Calculated properties

barium aluminum niobate (Ba2AlNbO6) [Fm-3m, No. 225] by HSE06 hybrid DFT => V/N 12.6 Å3/atom
alpha-krypton(II) fluoride, at 2 GPa by rVV10 => calculated Eg (direct) 2.659 eV
Mg1 Ni4 Sb1 [F-43m, No. 216] by r2SCAN+rVV10 => near-Fermi-level density of states (DOS, window half-width ≈ 0.2 eV) 0.832 states/eV per atom
GaIn3As2PSb [Cm] by HSE06 hybrid DFT => conduction-band effective mass 0.03 mₑ
Ga1 Li2 Te4 Tl1 [I-4, No. 82], -2% uniaxial strain along [001] by r2SCAN0 => calculated Eg (direct) 2.532 eV
Cr2FeIr9 [P-3m1] by PBEsol+SOC => near-Fermi-level density of states (DOS, window half-width ≈ 0.4 eV) 0.956 states/eV per atom, maximum atom-resolved spin moment 2.558 Bohr magnetons, maximum absolute site-resolved orbital moment m_orb 0.120 Bohr magnetons
Al1 La3 O1 [Pm-3m, No. 221] by r2SCAN meta-GGA => a-axis lattice constant 5.039 Å, mass density 5.968 g cm⁻³, average nearest-neighbor distance 2.728 Å, shortest center-to-vertex distance in the Al coordination polyhedron 3.563 Å, maximum first-shell bond length around aluminum 3.563 Å [experiment: a = 5.032 Å (X-ray powder diffraction)]
H1 P1 Ra1 [R3m, No. 160] by DFT (PBEsol) (remark: doubtful) => ε(0) 16.0
Cs1 H1 O1 [Cmc2_1, No. 36] by HSE06 hybrid DFT => calculated band gap Eg 5.42 eV
rock-salt InAs [Fm-3m], -4.5% uniaxial strain along [110] by optB88-vdW => frequency of the lowest Γ-point optical mode (negative values denote imaginary frequencies) 100.5 cm-1
Au1 Bi1 Ge1 [P3m1, No. 156] by r2SCAN meta-GGA => elastic Debye temperature θD 98.60 K
Au1 Lu1 Pt1 Rh1 [Pmmm, No. 47] by SCAN => near-Fermi-level density of states (DOS, window half-width ≈ 0.2 eV) 0.750 states/eV per atom, mean magnitude of the group velocity on the Fermi surface 3.507 10⁵ m/s